Computed values

crystal; symmetry; case; theory; remark; result; measured
Sb2S3 (antimony trisulfide); P21/c; -; r2SCAN+D3(BJ); -; computed smallest direct gap 1.874 eV; Sb2S3 (Pnma): smallest direct gap 1.72 eV (single crystal, direct, optical absorption)
MgLaPt2Al2; P-3m1; -; mBEEF; -; volume 19 Å³/atom; -
XeF2 (xenon difluoride); I4/mmm; at a pressure of 6 GPa; HSE06+D3; -; computed smallest direct gap 3.917 eV; -
TiSe2 (titanium diselenide); P42/mnm; -; DFT (PBEsol); -; density of states within about 0.2 eV of the Fermi level 0.214 states/eV per atom; -
Sr3CaSe4; Cmmm; -; DFT (PBEsol); -; bulk modulus 47 GPa; -
rhombohedral LaAlO3; R-3c; -; r2SCAN meta-GGA; -; volume 11 Å³/atom; volume 11.05 Å³/atom (diffraction)
L10 AuCu; P4/mmm; -; optB88-vdW; without LO-TO splitting; top optical phonon 189 cm-1; -
rock-salt zinc oxide; Fm-3m; uniaxial [111] strain of -1.5%; PET-OMat-S (machine-learned potential); -; volume 10 Å³/atom; unstrained ZnO (P63mc): volume 11.90 Å³/atom (293 K, diffraction)
LiZrIrSn; F-43m; -; DFT (PBEsol); -; bulk modulus 152 GPa; -
Sc3NiCu2; P4/mmm; on the lattice of Sc3NiZn2; AM05; -; computed band gap 0.0 eV; -
RuAl2; Fddd; (001)-plane biaxial strain: -3%, cell clamped out of plane; PET-MAD-S 1.6 (machine-learned potential); without LO-TO splitting; top optical phonon 497 cm-1; -
Hg4SSe2Te; P3m1; -; PET-OMat-S (machine-learned potential); -; "shear modulus (Hill average) 13.59 GPa; Young's modulus (Hill average) 36.57 GPa; elastic constant C11 57.08 GPa; elastic constant C12 32.39 GPa; elastic constant C13 26.73 GPa; elastic constant C33 70.30 GPa"; -
Ru2CoAl3; P4/mmm; -; HISS; without LO-TO splitting; top optical phonon 397 cm-1; -
2H-SiC; P63mc; +2.4% biaxial strain in the (11-20) plane, other dimensions held; r2SCAN meta-GGA; -; computed smallest direct gap 4.407 eV; unstrained SiC (3C, F-43m): smallest direct gap 6.0 eV (298 K)
OsRuAs4; P2/m; -; HSE06 hybrid DFT; -; computed band gap 1.1 eV; -
Al5AsSb4; I-4; -; PET-OMat-S+D3(BJ) (machine-learned potential); -; energy of formation -0.1 eV/atom; -